DFT results

* Zr2VMo (R-3m): HSE06 mean atomic volume 19 Å^3/atom
* BaMg2Cu2 (I4/mmm): SG4 mean atomic volume 23 Å^3/atom
* Hf3TiC4 (Pm-3m): MS-PBEl mean atomic volume 12 Å^3/atom
* Cd4SSe2Te (R3m): MS1 mean atomic volume 30 Å^3/atom
* Pb2SeTe (R-3m), +1.5% biaxial strain in the (0001) plane: HISS+SOC mean atomic volume 32 Å^3/atom
* Ga3AlP2Sb2 (Cmm2), +1.5% uniaxial deformation along [001]: B3LYP mean atomic volume 26 Å^3/atom
* RbRaF6 (Pm-3), -1% uniaxial deformation along [001]: r²SCAN+SOC mean atomic volume 17 Å^3/atom
* InCu2Sb (Pmmm): OFR2 mean atomic volume 19 Å^3/atom
* LiZrPtTl (F-43m): PBEsol mean atomic volume 17 Å^3/atom
* Ni2GeO4 (Fd-3m), at 4 GPa: r²SCAN+rVV10 mean atomic volume 10 Å^3/atom
* LiAg3TiSe4 (P-43m): PBEsol+U mean atomic volume 25 Å^3/atom
* Ba2RhPd (R3m), +2.25% uniaxial deformation along [1-100]: PET-OMAD-S (machine-learned potential) mean atomic volume 37 Å^3/atom
* PtAl4Ge (P4/mmm): HSE06 mean atomic volume 18 Å^3/atom
* NaAgGa2Te4 (I-4): optB88-vdW mean atomic volume 33 Å^3/atom
* tetragonal VIr: PBEsol+D3(BJ)-ATM mean atomic volume 13 Å^3/atom [experimental value: volume = 14.00 Å³/atom (diffraction)]
* LiCoBr4 (I-4): LDA mean atomic volume 26 Å^3/atom